First-principles data

evGW0 from r2SCAN predicts that AlGeTe3 (P-31m) has a lowest direct quasiparticle bandgap at the evGW₀ level of 2.07 eV.

evGW0 from r2SCAN gives TlNbOBr4 (C2) a lowest direct quasiparticle bandgap at the evGW₀ level of 3.06 eV.

evGW0 from r2SCAN predicts that K2ZnGeTe4 (I-42m) has a lowest direct quasiparticle bandgap at the evGW₀ level of 1.85 eV.

Experimentally, CaMoO4 (I41/a) has a band gap of 4.76 eV (single crystal, optical absorption edge). evGW0 from r2SCAN gives scheelite-type CaMoO4 (I41/a) a lowest direct quasiparticle bandgap at the evGW₀ level of 6.29 eV.

evGW0 from r2SCAN gives ordered Al2CSe0.5S0.5 (Pc) a lowest direct quasiparticle bandgap at the evGW₀ level of 3.96 eV.

evGW0 from r2SCAN predicts that Zn3(BO3)(PO4) (Pna2_1) has a lowest direct quasiparticle bandgap at the evGW₀ level of 6.79 eV.

As measured, Sr2SnO4 (Cmce) has an optical gap of 4.6 eV (roughly, at an unstated temperature, by optical absorption). evGW0 from r2SCAN gives Sr2SnO4 (P4_2/ncm) a lowest direct quasiparticle bandgap at the evGW₀ level of 5.47 eV.

evGW0 from r2SCAN predicts that SiSe (Cmc2_1) has a lowest direct quasiparticle bandgap at the evGW₀ level of 1.80 eV.

evGW0 from r2SCAN gives Mg2HgS3 (Cc) a lowest direct quasiparticle bandgap at the evGW₀ level of 3.54 eV.

In experiments on ZnSe (F-43m), the band gap is 2.7 eV (zincblende, 298 K). evGW0 from r2SCAN predicts that zinc-blende ZnSe (F-43m) has a lowest direct quasiparticle bandgap at the evGW₀ level of 2.93 eV.

evGW0 from r2SCAN predicts that Ba3In2O5Cl2 (I4/mmm) has a lowest direct quasiparticle bandgap at the evGW₀ level of 4.50 eV.

Experiment gives ZnP2 (P43212) a smallest direct gap of 2.46 eV (at an unstated temperature). evGW0 from r2SCAN predicts that alpha-ZnP2 (P4_32_12) has a lowest direct quasiparticle bandgap at the evGW₀ level of 2.48 eV.

evGW0 from r2SCAN gives chalcopyrite BeSnAs2 a lowest direct quasiparticle bandgap at the evGW₀ level of 1.76 eV.

evGW0 from r2SCAN gives Cd2Sn3O8 (C2/m) a lowest direct quasiparticle bandgap at the evGW₀ level of 3.48 eV.

evGW0 from r2SCAN gives Ba2MgP2 (Cmc2_1) a lowest direct quasiparticle bandgap at the evGW₀ level of 2.10 eV.

evGW0 from r2SCAN gives Mg2ZnP2 (P3m1) a lowest direct quasiparticle bandgap at the evGW₀ level of 2.49 eV.

Experiment gives MgGeP2 (sphalerite, F-43m) a band gap of 2.0 eV. evGW0 from r2SCAN gives MgGeP2 (I-42d) a lowest direct quasiparticle bandgap at the evGW₀ level of 2.36 eV.

In experiments on ZnTe (P63mc), the band gap is 2.3 eV (nanostructure, micro-photoluminescence of single nanowires at room temperature). evGW0 from r2SCAN gives wurtzite ZnTe (P63mc) a lowest direct quasiparticle bandgap at the evGW₀ level of 2.75 eV.

evGW0 from r2SCAN gives Bi4MgTe7 (P-3m1) a lowest direct quasiparticle bandgap at the evGW₀ level of 0.90 eV.

evGW0 from r2SCAN gives SbTe2F6 (P-1) a lowest direct quasiparticle bandgap at the evGW₀ level of 2.70 eV.

evGW0 from r2SCAN predicts that monazite-type LaAsO4 has a lowest direct quasiparticle bandgap at the evGW₀ level of 7.89 eV.

evGW0 from r2SCAN gives ordered Ba0.5Ca0.5O2 (P-1) a lowest direct quasiparticle bandgap at the evGW₀ level of 6.15 eV.

In the lab, TaON (P21/c) shows a smallest direct gap of 2.67 eV (powder, optical). evGW0 from r2SCAN predicts that β-TaON (P2_1/c) has a lowest direct quasiparticle bandgap at the evGW₀ level of 3.31 eV.

Measurements on Ru2Ge3 (P-4c2) find a band gap of 0.34 eV (high-temperature, thermal gap). evGW0 from r2SCAN gives tetragonal Ru2Ge3 a lowest direct quasiparticle bandgap at the evGW₀ level of 0.90 eV.